DFT results

| Compound | Symmetry | Case | Functional | Remark | Result | lab value |
|---|---|---|---|---|---|---|
| HLiPd | P4/mmm | neutral vacancy on the hydrogen sublattice, 48 atoms/cell | HISS | - | density of states within about 0.4 eV of the Fermi energy 0.102 states/eV per atom | - |
| Hf$_4$N$_4$V | I4/m | (110) surface plane, 4.9 Å thick | hybrid DFT (HSE06) | - | work function Φ 2.84 eV | - |
| AsCuZn | F-43m | zinc-site gallium, on 1 of 8 sublattice sites | DFT (r2SCAN) | - | substitutional energy 0.23 eV | - |
| Br$_2$Sn | P6$_3$/m | neutral antisite tin on the bromine sublattice (2-fold site), 36 atoms/cell | DFT-LDA | - | computed maximum bandgap in the neighbourhood of the Fermi energy 1.147 eV; computed electronic gap between occupied and empty levels 0.069 eV | undoped Br2Sn (Pnma): band gap = 3.4 eV |
| CCuGaLaOs$_2$ | P4mm | - | PET-MAD-S 1.6 (machine-learned potential) | - | formation energy referenced to the P4/mmm phases of LaOs$_2$Ga$_2$C and LaOs$_2$Cu$_2$C -51.22 meV/atom | - |
| AsAuEu | P6$_3$/mmc | arsenic-site phosphorus, on 1 of 8 sublattice sites | DFT (PBEsol) | - | density of states within about 0.4 eV of the Fermi energy 2.198 states/eV per atom; DOS spin polarization near E$_F$ 94.90 %; net spin magnetization integrated over the cell 55.94 μB; largest on-site spin moment 6.831 μB | - |
| ordered Si$_{0.5}$Ge$_{0.25}$Sn$_{0.25}$ | I2$_1$2$_1$2$_1$ | neutral vacancy on the tin sublattice, 32-atom simulation cell, with respect to the elemental phases | PET-OMat-S (machine-learned potential) | - | ΔE$_f$ 2.59 eV | - |
| BeCrS$_7$Y$_3$ | P6$_3$ | neutral sulfur interstitial, 24 atoms/cell | DFT (r2SCAN) | not the ground state | net spin magnetization integrated over the cell 6 μB; largest on-site spin moment 2.815 μB | - |
| Cu$_6$MgO$_8$ | Fm-3m | - | DFT (r2SCAN) | - | a 8.990 Å | - |
| AlAs$_3$Ga$_2$ | P31m | - | PET-MAD-S 1.6 (machine-learned potential) | - | c$_{44}$ 32.53 GPa; Voigt-Reuss-Hill Poisson ratio ν$_{VRH}$ 0.250; theoretical Vickers hardness (H$_v$, empirical model) 6.043 GPa; aggregate compressional wave velocity V$_P$ 5.034 km/s; speed of sound (shear waves, polycrystal) 2.908 km/s; Debye temperature from elastic constants 338.6 K | - |
| B$_4$W | P6$_3$/mmc | - | DFT (PBEsol) | - | density of states within about 0.4 eV of the Fermi energy 0.105 states/eV per atom | - |
| SrTe | P6$_3$/mmc | (10-10) surface plane, 15.9 Å thick | HISS+SOC | - | CBM depth below vacuum 3.03 eV | SrTe (Fm-3m): electron affinity = 2.4 eV (temperature dependence of conductivity and thermionic emission) |